## RbCdTlCl6 in P312, using the CsCdTlCl6 cell parameters
HSE06 results
remark: without LO-TO splitting
top optical phonon: 246 cm-1

## Ag2GaBTe3Se in P1
HSE06 results
remark: doubtful: it includes the strain energy of another functional's geometry
energy of mixing from Ag2GaBSe4 and Ag2GaBTe4 in the I-4 structure: 8.612 meV/atom

## full-Heusler ZrRu2Sn
LDA results
remark: without LO-TO splitting
top optical phonon: 215 cm-1

## Si3Ge2Sn in I-4m2, -1.2% axial strain in the [001] direction
r²SCAN results
calculated band gap: 0.3 eV

## Zn3PI3 in Pm, -2.4% axial strain in the [100] direction
PBEsol results
lowest optical phonon at the zone centre (negative if imaginary): 34.84 cm⁻¹
mean electronic relative permittivity: 6.226
long-wavelength refractive index (mean over directions): 2.495

## AlBNP in Pmc21, +3% biaxial strain in the (100) plane
r²SCAN results
longest distance from Al to its first shell of neighbours: 1.920 Å
strain normal to the (100) plane: -1.313 %

## ordered HfTa0.5Nb2.5S6 in P1
PBEsol results
remark: doubtful
hole mass (harmonic mean over directions): 2.336 m_e

## CaAl in Cmcm
PBEsol results
lowest optical phonon at the zone centre (negative if imaginary): 142.4 cm⁻¹

## Ag2SiSeTe2 in Cmc21
r²SCAN results
energy of formation: -0.2 eV/atom

## ordered In2.5Ga0.5S4 in I-4
r2SCAN+D3(BJ)-ATM results
energy of formation: -0.7 eV/atom

## BaPdO3 in P63mc, -2.4% uniaxial strain along [11-20]
r²SCAN results
remark: without LO-TO splitting
top optical phonon: 608 cm-1

## α-PbO2-type tin dioxide, under biaxial strain of +2.4% in the (001) plane
rigid-ion Morse (force field) results
volume: 12 Å³/atom
lab value: unstrained SnO2 (P42/mnm): volume 11.91 Å³/atom (diffraction)

## YCuMnGe2 in I-4m2, +1.5% axial strain in the [110] direction
PBEsol+DMFT results
largest lasting moment of a d shell in the paramagnet: 3.126 μB
largest instantaneous moment of a d shell: 3.353 μB

## LaTiAu2Ga in I-4m2
HISS results
lowest optical phonon at the zone centre (negative if imaginary): 75.02 cm⁻¹

## Ca2LaLu in P4mm
LDA results
volume: 33 Å³/atom

## BaHOI in P63mc
MACE-MPA-0 (machine-learned potential) results
remark: without LO-TO splitting
top optical phonon: 3606 cm-1

## LaNbGe in P4/nmm
HSE06 results
density of states within about 0.2 eV of the Fermi level: 0.617 states/eV per atom

## ordered Mg0.2Zn0.8S0.6Te0.4 in Imm2, +1% axial strain in the [100] direction
r²SCAN results
longest distance from Te to its first shell of neighbours: 2.734 Å
mean transverse strain: -0.292 %

## RbLiZnF6 in P312, +1.5% uniaxial strain along [0001], other dimensions held
r²SCAN results
remark: doubtful: the average over energy may be far from the value at the Fermi level itself, and can even change the other way
density of states within about 0.2 eV of the Fermi level: 1.145 states/eV per atom

## ordered Bi2S2.5Te0.5 in C2/m
PBEsol results
remark: without LO-TO splitting
top optical phonon: 273 cm-1

## Y2Fe2CSi2 in C2/m, at 4.5 gigapascals
r²SCAN results
remark: without LO-TO splitting
top optical phonon: 880 cm-1

## Nb5Zn in P-62m
OFR2 results
volume: 17 Å³/atom

## Na3TaSe4 in I-42m
SevenNet-0 (machine-learned potential) results
elastic constant C44: 4.48 GPa
highest zone-centre vibration of the computed cell: 272.2 cm⁻¹
Poisson's ratio (Hill average): 0.358
longitudinal speed of sound in a polycrystal: 2.437 km/s
transverse speed of sound in a polycrystal: 1.146 km/s
elastic Debye temperature: 119.7 K

## CsIrS2 in R-3m
PBEsol results
volume: 22 Å³/atom

## tungsten trioxide in P-421m, under biaxial strain of -0.75% in the (100) plane
PBEsol results
calculated smallest direct gap: 1.410 eV
lab value: unstrained WO3 (P21/c): smallest direct gap 3.5 eV (direct optical gap, photoelectrochemical)

## AlGe2Sb in I-42d, under biaxial strain of +1.6% in the (001) plane
HSE06 results
volume: 27 Å³/atom

## CuGaW2O6 in R3, +1.6% (0001) biaxial strain, out-of-plane dimension fixed
PBEsol results
density of states within about 0.2 eV of the Fermi level: 0.519 states/eV per atom
energy relative to the unstrained cell: 6.841 meV/atom
mean in-plane stress, positive in tension: 6.216 GPa

## Cd5S2Se2Te in R3m
Stillinger-Weber (force field) results
elastic constant C44: 28.88 GPa
Poisson's ratio (Hill average): 0.259
longitudinal speed of sound in a polycrystal: 4.138 km/s
transverse speed of sound in a polycrystal: 2.361 km/s
elastic Debye temperature: 258.3 K

## Y2CuAgSn in Amm2, at 4 gigapascals
HSE06 results
calculated band gap: 0.0 eV

## ordered CuIn0.5Ga0.5SeTe in C2, +3% (001) biaxial strain, out-of-plane dimension fixed
PET-OMAD-S (machine-learned potential) results
remark: without LO-TO splitting
top optical phonon: 190 cm-1

## Al4As3Sb in P3m1, on the lattice of Ga4As3Sb
PBEsol results
calculated band gap: 0.6 eV

## NaYAs2O7 in C2
PBEsol results
remark: without LO-TO splitting
top optical phonon: 884 cm-1